Calculated properties

Q: What does r2SCAN give for cubic boron monoarsenide (+1.2% (111) biaxial strain)?
A: The average volume per atom is 14.0 Å^3/atom.
In experiments on unstrained BAs (F-43m), the volume is 13.63 Å³/atom (diffraction).